Sc2InN3 [I4/mmm] | DFT (PBE) | elastic constant C33: 300.6 GPa | elastic constant C44: 133.6 GPa
cubic double perovskite Sr2GaSbO6 | HSE06@PBE | theoretical Eg (direct): 2.800 eV
cubic SrTiO3 [Pm-3m] | DFT (r2SCAN) | theoretical energy gap: 2.31 eV; vs observed: band gap = 3.3 eV (cubic perovskite, indirect, approximate)
SnGeSi2O8 [C2] | rigid-ion Morse (force field) | average volume per atom: 19.5 Å^3/atom
LiTiO3 [P4mm] | r2SCAN+rVV10 | electronic DOS in a window of about ±0.2 eV centered on the Fermi energy: 0.478 states/eV per atom
Y2Sc5GaN8 [P4/mmm] | PET-MAD-S 1.6 (machine-learned potential) | average volume per atom: 12.0 Å^3/atom
GeSi3O8 [Immm], at 4 GPa | rigid-ion Morse (force field) (remark: without LO-TO splitting) | ω_max(Γ): 1052 cm⁻¹
Fe2Ru3Ni3 [Pmmm] | DFT (r2SCAN) | magnetic moment: 0.98 μB/atom
LaFe2Si2 [I4/mmm] | WC | electronic DOS in a window of about ±0.2 eV centered on the Fermi energy: 0.685 states/eV per atom
ZrTi3O8 [C222], -1.5% uniaxial strain along [001] | DFT (LDA) (remark: doubtful) | reciprocal of the direction-averaged inverse hole effective mass: 2.409 m0
Cd2FeNi3O8 [R-3m] | PBE+U | magnetic moment: 0.57 μB/atom
SiGe [P3m1], +1.5% uniaxial strain along [0001] | Tersoff (force field) (remark: without LO-TO splitting) | ω_max(Γ): 503 cm⁻¹; vs observed: Si0.5Ge0.5 (diamond-type random alloy, Fd-3m): highest zone-centre phonon = 490 cm⁻¹ (film, 300 K, Raman scattering)
TiCrCo2Sb2 [R3m], +1% uniaxial strain along [11-20] | DFT (PBEsol) | c: 19.93 Å | ρ: 7.893 g/cm³ | mean distance to the closest neighbouring atom: 2.471 Å | shortest bond length from Cr to its first coordination sphere: 2.468 Å | maximum first-shell bond length around chromium: 2.540 Å | ⟨ε⊥⟩: -0.295 %
Ga3AlAs4 [Cm], +1.5% uniaxial strain along [001] | PET-OMat-S (machine-learned potential) | average volume per atom: 23.9 Å^3/atom
Ba2GaVO6 [Pmm2] | DFT (PBE) (remark: doubtful) | reciprocal of the direction-averaged inverse hole effective mass: 1.497 m0
anti-La2O3-type Mg3Sb2 | DFT (LDA) | average volume per atom: 24.9 Å^3/atom; vs observed: volume = 26.18 Å³/atom (diffraction)
Ti2Ni2GeSi3 [Pm], +3% biaxial strain in the (001) plane, other dimensions held | PET-OMat-S (machine-learned potential) | energy relative to the unstrained structure: 20.90 meV atom⁻¹ | half-trace of the in-plane stress tensor (compression negative): 7.358 GPa
AlInZr2N4 [Cmmm] | DFT (PBEsol) | ρ: 6.874 g/cm³ | mean distance to the closest neighbouring atom: 2.186 Å | lattice constant a: 6.367 Å | lattice parameter b: 9.108 Å | c: 3.168 Å | average Al-site bond length (6 nearest neighbors): 2.125 Å
Zn2SSe [R-3m] | vdW-DF (remark: without LO-TO splitting) | ω_max(Γ): 225 cm⁻¹
KLaCrO4 [I4mm] | MACE-MPA-0 (machine-learned potential) | bulk elastic modulus: 95 GPa
Tl3AsSe2S [Cm], +2.25% biaxial strain in the (001) plane | DFT (PBEsol) | lattice constant a: 7.436 Å | lattice parameter b: 9.801 Å | c: 6.057 Å | ρ: 7.536 g/cm³ | mean distance to the closest neighbouring atom: 2.641 Å | shortest bond length from As to its first coordination sphere: 2.250 Å
WMo3Te8 [Imm2] | r2SCAN+rVV10 (remark: doubtful: it includes the strain energy of another functional's geometry) | ΔEf: -0.24 eV per atom
rock-salt YAs [Fm-3m] | DFT (PBEsol) | lattice constant a: 5.750 Å | ρ: 5.724 g/cm³ | mean distance to the closest neighbouring atom: 2.875 Å; vs observed: a = 5.786 Å (diffraction), density = 5.59 g/cm³ (cubic)
Pb2SSe, sheet | DFT (r2SCAN) (remark: doubtful) | ionization energy: 4.38 eV
Mg3SnGe2Si2N8 [P1] | DFT (r2SCAN) | average volume per atom: 11.8 Å^3/atom
HfSi4C5 [R3m] | GFN1-xTB (tight binding) | minimum optical phonon frequency ω_min at the Γ point (imaginary modes negative): 54.84 cm⁻¹
CsCl-type MnPd, +2% uniaxial strain along [001] | DFT (PBE) | electronic DOS in a window of about ±0.4 eV centered on the Fermi energy: 0.558 states/eV per atom | largest local magnetic moment (spin contribution): 3.767 Bohr magnetons; vs observed: unstrained MnPd (CuAuI type, P4/mmm): ordered moment = 4.4 μB (for Mn, 298 K, neutron diffraction)
TiP2S6 [Fdd2] | DFT (PBEsol) | average volume per atom: 25.7 Å^3/atom; vs observed: volume = 24.13 Å³/atom (diffraction)
cubic PbHfO3 [Pm-3m] | r2SCANh | theoretical Eg (direct): 3.571 eV; vs observed: PbHfO3 (perovskite, Pbam): band gap = 3.4 eV (optical measurement)
Dy2Co7In16 [Cmmm] | DFT (PBE) | lattice constant a: 12.00 Å | lattice parameter b: 19.72 Å | c: 4.300 Å
h-MgO [P63/mmc] | SevenNet-l3i5 (machine-learned potential) | average volume per atom: 11.4 Å^3/atom; vs observed: MgO (Fm-3m): volume = 9.34 Å³/atom (296 K, diffraction)
Rb2InGaSe4 [I-42m] | DFT (LDA) | ΔEf: -0.93 eV per atom